{"formula": "cubic ruthenium ditelluride", "case": "+1% biaxial strain in the (001) plane", "xc": "PET-OMat-S (machine-learned potential)", "remark": "without LO-TO splitting", "top optical phonon [cm⁻¹]": 216, "experiment": "unstrained RuTe2 (Pa-3): highest zone-centre phonon 247 cm⁻¹ (single crystal, 80 K, far-infrared reflectance peak)"}
{"formula": "ordered Mg0.25Cd0.25Zn0.5O", "sg": "Pm", "xc": "vdW-DF-C09", "mean electron mass [electron masses]": 0.18}
{"formula": "CoCu", "sg": "Cmmm", "case": "at 10 GPa", "xc": "GGA-PBEsol", "longest distance from Cu to its first shell of neighbours [Å]": 2.849, "change in volume [%]": -4.431}
{"formula": "GeTi3O8", "sg": "Cmmm", "xc": "PET-OMAD-S (machine-learned potential)", "volume [Å³ per atom]": 10}
{"formula": "CuSnO2", "sg": "P4mm", "xc": "DFT-LDA", "remark": "doubtful: it relaxed to a cell whose proportions differ from the given one's by over 8%", "volume [Å³ per atom]": 14}
{"formula": "VLiI2F", "sg": "C2/m", "case": "on the lattice of VCuI2F", "xc": "GGA-PBEsol", "largest spin moment on one atom [μB]": 1.962}
{"formula": "PdNiSi2", "sg": "Pmc21", "xc": "r²SCAN", "energy of formation [eV per atom]": -0.5}
{"formula": "ordered CdSe0.2Te0.8", "sg": "R3m", "xc": "GGA-PBEsol", "remark": "without LO-TO splitting", "top optical phonon [cm⁻¹]": 183}